CsNbO₃ (space group P4̄2₁c, tetragonal) by DFT (r2SCAN) -> computed minimum direct band gap 4.86 eV
CuBS₂ (space group Pca2₁, orthorhombic) by hybrid DFT (HSE06) -> computed minimum direct band gap 3.10 eV; vs experimental value: CuBS2 (I-42d): optical gap 3.61 eV (at an unstated temperature, by diffuse reflectance, on a powder)
Lu2Mg3Ti2GeO12 (space group I41/acd) by hybrid DFT (HSE06) -> computed minimum direct band gap 5.58 eV
K₂ZnGeS₄ (space group C2/c, monoclinic) by hybrid DFT (HSE06) -> computed minimum direct band gap 4.08 eV, density ρ 2.58 g cm⁻³, formation energy with respect to competing phases 20 meV atom⁻¹
LiAlTi₂O₆ (space group R3, rhombohedral) by hybrid DFT (HSE06) -> computed minimum direct band gap 5.14 eV
AcSbSe3 (space group P21/c) by r2SCANh -> computed minimum direct band gap 2.26 eV, bandgap calculated with spin–orbit coupling (SOC) 2.15 eV, density ρ 6.43 g cm⁻³, formation energy with respect to competing phases -4 meV atom⁻¹
SiAsS (space group P1̄, triclinic) by hybrid DFT (HSE06) -> computed minimum direct band gap 2.53 eV, bandgap calculated with spin–orbit coupling (SOC) 1.94 eV
Ge₄Te₃Se (space group R3m, rhombohedral) by hybrid DFT (HSE06) -> computed minimum direct band gap 0.97 eV
BiTaO₄ (space group C2/c, monoclinic) by hybrid DFT (HSE06) -> computed minimum direct band gap 4.20 eV; vs experimental value: BiTaO4 (P-1): band gap 2.77 eV (powder, UV-visible diffuse reflectance)
CsAlO₂ (space group Fd3̄m, cubic) by r2SCANh -> computed minimum direct band gap 6.25 eV, density ρ 4.78 g cm⁻³, formation energy with respect to competing phases -164 meV atom⁻¹
K5Cu3O4 (space group Cmc21) by r2SCAN+U -> computed minimum direct band gap 1.96 eV
Ag2ZnSnS4 (space group Pmn21) by hybrid DFT (HSE06) -> computed minimum direct band gap 1.50 eV
(S₁₂)(CO₂) (space group P1̄, triclinic) by HSE06+D3 -> computed minimum direct band gap 3.53 eV, density ρ 2.03 g cm⁻³, formation energy with respect to competing phases 24 meV atom⁻¹
Ba₆SrTh(BO₃)₆ (space group R3̄, rhombohedral) by PBE0 -> computed minimum direct band gap 6.85 eV, bandgap calculated with spin–orbit coupling (SOC) 6.74 eV, density ρ 5.05 g cm⁻³, formation energy with respect to competing phases 16 meV atom⁻¹
CaSeO₃ (space group Pnma, orthorhombic) by hybrid DFT (HSE06) -> computed minimum direct band gap 5.82 eV, bandgap calculated with spin–orbit coupling (SOC) 5.59 eV
AgRhS₂ (space group R3̄m, rhombohedral) by hybrid DFT (HSE06) -> computed minimum direct band gap 2.20 eV, density ρ 5.90 g cm⁻³